First-principles data

crystal; space group; system; theory; remark; result; measured
BeCd₃Zn₃Se₇; R3m, No. 160; -; PBEsol; -; calculated bandgap energy 0.77 eV; -
ordered Ga₀.₅Al₀.₅P; Cm, No. 8; -2.25% uniaxial strain along [010], other dimensions held; PBE; -; "average nearest-neighbour interatomic distance 2.359 angstrom; minimum first-shell distance around Al 2.356 angstrom; longest Al bond length in the first coordination shell 2.372 angstrom"; -
ordered W₀.₅Mo₀.₅O₃; -; freestanding sheet, -1% uniaxial strain in its plane, at right angles to a shortest lattice vector; PBE; -; electron band mass 0.46 m_0; -
wurtzite Si₀.₅Ge₀.₅; -; +0.8% biaxial strain in the (10-10) plane; PBE; without LO-TO splitting; top zone-centre optical mode 393 cm⁻¹; Si0.5Ge0.5 (diamond-type random alloy, Fd-3m): highest zone-centre phonon 490 cm⁻¹ (film, 300 K, Raman scattering)
D88 Zr₅Si₃; -; -; LDA; -; N(E) within ~0.4 eV of EF 0.546 states/eV per atom; -
Pb₂SnTiO₆; P4/mmm, No. 123; -; PBEsol; -; atomic volume 12.8 Å³/atom; -
RbLiTa2O6; Fm-3m; -; HSE06@PBE; -; calculated minimum direct band gap 3.991 eV; -
wurtzite LiCl; -; -; vdW-DF-cx; -; lowest optical-branch frequency at the BZ center (negative for an imaginary mode) 66.38 cm⁻¹; -
TlPbCl2Br; Pmma; at 3 GPa; PBEsol; -; "longest Cl bond length in the first coordination shell 3.114 angstrom; volume change -13.03 %"; -
MgLa₂BiO₆; R3̄, No. 148; at 8 GPa; PBEsol; -; N(E) within ~0.2 eV of EF 0.435 states/eV per atom; -
AlCu; P4/mmm, No. 123; -0.75% uniaxial strain along [110]; PET-OMat-S (machine-learned potential); -; lowest optical-branch frequency at the BZ center (negative for an imaginary mode) 209.4 cm⁻¹; -
Ga₄Al₂PAs₅; P3m1, No. 156; -; MACE-MPA-0 (machine-learned potential); -; lowest optical-branch frequency at the BZ center (negative for an imaginary mode) 38.45 cm⁻¹; -